HSE gives HfSeS (R-3m) a theoretical bandgap energy of 1.3 eV.
HSEsol predicts that K2NaAlAs2 (Ibam) has an E_f of -0.7 eV per atom.
HSE predicts that LuYO2Cl2 (Pmmn) has a theoretical bandgap energy of 6.2 eV.
GGA-PBE predicts that CeGaSb2 (C2221) has an E_f of -0.6 eV per atom.
r²SCAN predicts that LaCd3As3 (P63/mmc) has a crystallographic density Dx of 6.27 g/cm³, an energy above the lowest-energy combination of other phases of -31 meV per atom and an atomisation energy per atom of 2.94 eV per atom.
r²SCAN predicts that PrBS3 (C2/c) has an E_f of -1.4 eV per atom.
the learned potential PET-MAD, at its own relaxed structure and not DFT's predicts that CsInZrSe3 (Cmcm) has a V0 (MLIP-relaxed structure) of 35.08 Å³/atom, a formation energy from a machine learning potential at its own optimized geometries of -1.280 eV per atom and a ΔE_MLIP vs. competing phases (all phases MLIP-relaxed) of 80 meV per atom.
r2SCAN+rVV10 predicts that BaCuN (C2/c) has a crystallographic density Dx of 5.86 g/cm³, an energy above the lowest-energy combination of other phases of -29 meV per atom and an atomisation energy per atom of 4.24 eV per atom.
r²SCAN gives NaZnPO4 (P21/c) a magnetization M of 0.0 μ_B/atom.
r²SCAN predicts that ordered CsHgI2.5Br0.5 (P1) (no spin) has an E_f of -1.0 eV per atom.
HSE predicts that ullmannite-type IrSbSe has a theoretical bandgap energy of 1.9 eV.
HSE predicts that PbF4 (I41/amd) has a theoretical bandgap energy of 3.5 eV.
r²SCAN gives CdSiAsP (I212121) an E_f of -0.2 eV per atom.
r²SCAN gives Cs6Tl2Pb3Sn4 (P1) (no spin) a crystallographic density Dx of 4.97 g/cm³ and an atomisation energy per atom of 2.31 eV per atom.
HSE06+D3 gives YMg2Se2I3 (C2/m) a theoretical bandgap energy of 1.9 eV.
r²SCAN predicts that Li2DyVO4 (Cmmm) has an E_f of -2.8 eV per atom.
In experiments on Ni2SiO4 (Pnma), the ordered moment is 2.08 μB (for Ni, the larger of two sites' moments, at 2 K, by neutron diffraction, on a powder). r²SCAN gives Ni2SiO4 (Fd-3m) a largest atom-resolved magnetic moment of 1.65 μB, a magnetization of 0.00 T and an energy of the lowest non-ferromagnetic order relative to the ferromagnetic state of -4 meV per magnetic atom.
r2SCAN+U gives Lu2MnCrO7 (P41) a theoretical bandgap energy of 0.8 eV.
r²SCAN gives KOsO3 (R-3m) an E_f of -1.4 eV per atom.
r2SCAN+rVV10 gives K2Y2GeTe5 (R3m) a crystallographic density Dx of 4.80 g/cm³ and an atomisation energy per atom of 4.02 eV per atom.
r²SCAN gives ThCoGa (P-62m) (no spin) a theoretical bandgap energy of 0.0 eV.
HSE gives SiS2 (P41212) a theoretical bandgap energy of 3.1 eV.
HSE gives S2O3Cl4 (P-1) a theoretical smallest direct gap of 3.93 eV.
the RPA on formation and cohesion (on PBEsol's orbitals) predicts that LiSrAs (P63/mmc) has a compound formation energy from RPA total energies of -1.16 eV per atom and a cohesive energy in the random-phase approximation of 3.09 eV per atom.
r2SCAN+rVV10 gives Cs4KAgAs2 (P63/mmc) a magnetization M of 0.0 μ_B/atom.
r²SCAN gives Mn(NH2)2 (C2/m) a crystallographic density Dx of 2.14 g/cm³, an energy above the lowest-energy combination of other phases of 34 meV per atom and an atomisation energy per atom of 3.53 eV per atom.
HSEsol gives TlCdBr3 (Pm-3m) a theoretical bandgap energy of 1.9 eV.
r²SCAN gives KTlCuFeS3 (P2/c) a magnetization M of 0.0 μ_B/atom.
r²SCAN gives Be4Cl3F5 (P1) an E_f of -2.8 eV per atom.
r²SCAN gives OsAsTe (P21/c) a volume of 20 Å³/atom.
r2SCAN+rVV10 gives CsLiCl2 (P3221) an E_f of -2.2 eV per atom.
r2SCAN+rVV10 gives Rb2Ac2ZnTe5 (C2/m) an E_f of -1.5 eV per atom.